Simulation summary

| formula | space group | case | functional | remark | result | experiment |
|---|---|---|---|---|---|---|
| ordered ZrS<sub>1.25</sub>Se<sub>0.75</sub> | - | atomically thin sheet, both in-plane lattice constants changed by +1.6% | HSE06@PBE | - | computed band gap 1.79 eV | - |
| intermetallic IrCo<sub>2</sub>NiAl<sub>4</sub> | Pmm2 | - | GGA-PBEsol | - | volume 12.0 Å³ per atom | - |
| copper tin fluoride (CuSnF<sub>6</sub>) | R-3 | -2% uniaxial strain parallel to [0001] | GGA-PBEsol | - | volume 13.5 Å³ per atom | unstrained CuSnF6 (R-3): volume 13.12 Å³/atom (diffraction) |
| alpha-CsCl | Pm-3m | -1% biaxial strain in the (111) plane | GGA-PBEsol | - | lowest optical phonon at the zone centre (negative if imaginary) 89.05 cm⁻¹; mean electronic relative permittivity 3.007; long-wavelength refractive index (mean over directions) 1.734; birefringence (extraordinary less ordinary index) -0.006 | unstrained CsCl (CsCl type, Pm-3m): electronic permittivity 2.6 (infrared reflectivity oscillator fit); unstrained CsCl (cubic, Pm-3m): refractive index 1.712 (single crystal, at 300 nm, 298 K) |
| ordered In<sub>0.5</sub>Ga<sub>0.5</sub>N | R3m | +0.5% uniaxial strain parallel to [0001] | GGA-PBE | - | computed band gap 0.22 eV | In0.5Ga0.5N (alloy, wurtzite, P63mc): band gap 1.75 eV (film, 295 K, optical absorption) |
| CsAu<sub>3</sub>AsCl | P3m1 | - | GW (G0W0 from PBE) | - | computed smallest direct gap 1.202 eV | - |
| TaNbSSe3 | P3m1 | - | r²SCAN | doubtful: it includes the strain energy of another functional's geometry | energy of formation -0.99 eV per atom | - |
| RuNbTe4 | - | sheet, on the lattice of TaNbTe4 | GGA-PBEsol | - | work function 4.37 eV | - |
| intermetallic Nb<sub>2</sub>TiRe | P2/m | +1.2% biaxial strain parallel to (001) | PET-OMAD-S (machine-learned potential) | without LO-TO splitting | top optical phonon 244 cm⁻¹ | - |
| LiBeBi | P4/nmm | - | GGA-PBE | - | volume 19.2 Å³ per atom | - |
| ordered Ta<sub>0.5</sub>Nb<sub>0.5</sub>Co<sub>2</sub> | F-43m | -2.4% uniaxial strain parallel to [001] | GGA-PBE | - | net moment 0.15 μB per atom | - |
| cadmium manganese zinc telluride (Cd<sub>2</sub>MnZnTe<sub>4</sub>) | Cm | - | SevenNet-0+D3(BJ) (machine-learned potential) | - | bulk modulus 41 GPa | - |